We ran MEAM (force field) on CrCo2 (I4/mmm) (remark: without LO-TO splitting) and found that its highest-frequency Γ mode without LO–TO splitting is 217 cm⁻¹.
We ran PET-OMat-S (machine-learned potential) on zinc blende germanium carbide ((001)-plane biaxial strain: +3%) and found that its strain energy E_s is 21.09 meV per atom and its average in-plane stress (σ_xx + σ_yy)/2 (tensile > 0) is 8.895 GPa.
We ran AM05 on RuZr2N3 (P-3m1) (remark: doubtful: it includes the strain energy of another functional's geometry) and found that its enthalpy of formation is -1.11 eV per atom.
When Fe3NiSi (P213) is calculated with SevenNet-l3i5 (machine-learned potential), the volume is 11.4 A^3/atom.
When EuIn2Si2 (P4mm) (-1.2% uniaxial strain along [001]) is calculated with DFT (PBEsol), the highest spin moment of any atom is 6.553 μB, the strain energy E_s is 0.895 meV per atom and the applied uniaxial stress (σ > 0 for tension) is -0.609 GPa.
We ran DFT (PBE) on an isolated sheet of InSbSe2Te (remark: doubtful) and found that its electron affinity is 4.98 eV.
When Sr2BiNbS6 (P4/mmm) is calculated with DFT (PBEsol), the density of electronic states g(E) within roughly 0.2 eV on either side of the Fermi level is 0.150 states/eV per atom.
When Ca3ReH7 (P63/mmc) is calculated with DFT (PBEsol) (remark: doubtful), the m_h* (harmonic average over directions) is 1.923 m_0.
When PbCdO2 (P4/mmm) is calculated with r2SCAN meta-GGA, the volume is 15.5 A^3/atom.
We ran DFT (PBEsol) on omeiite (OsAs2) (Pnnm) and found that its volume is 16.9 A^3/atom. As measured, it has a volume of 16.66 Å³/atom (298 K, diffraction).
When wurtzite SiGe (P63mc) is calculated with DFT (PBE), the computed band gap is 0.39 eV. When Si0.5Ge0.5 (alloy, amorphous) is measured, the optical gap is 1.45 eV (film, hydrogenated a-Si,Ge:H, about 50 at.% Ge, glow discharge, Tauc plot).
We ran vdW-DF-C09 on Cs2SiCl2F4 (I4/mmm) ((110)-plane biaxial strain: +0.5%) and found that its m_h* (harmonic average over directions) is 1.862 m_0, its strain energy E_s is 0.122 meV per atom and its average in-plane stress (σ_xx + σ_yy)/2 (tensile > 0) is 0.180 GPa.
We ran DFT-LDA on indium monotelluride (P63/mmc) and found that its compression modulus is 24 GPa. In the lab, InTe (I4/mcm) shows a bulk modulus of 28.7 GPa (high-pressure diffraction).
We ran DFT (PBEsol) on ordered W0.5Mo0.5Se2 (Pmma) ((100)-plane biaxial strain: +3%) and found that its computed E_g^dir is 1.185 eV. In experiments on unstrained W0.5Mo0.5Se2 (alloy, P63/mmc), the smallest direct gap is 1.56 eV (optical absorption at room temperature).
We ran revPBE+D3(BJ) on SnCuO2 (P4mm) and found that its density of electronic states g(E) within roughly 0.2 eV on either side of the Fermi level is 0.323 states/eV per atom and its mean Fermi speed is 4.070 10⁵ m/s.
We ran PBE+U on brunogeierite (GeFe2O4) (AFM stacking of FM (001) layers) and found that its highest spin moment of any atom is 3.595 μB. As measured, GeFe2O4 (Fd-3m) has an ordered moment of 4.05 μB (for Fe, the largest amplitude of a modulated moment, at 1.8 K, by neutron diffraction, on a powder).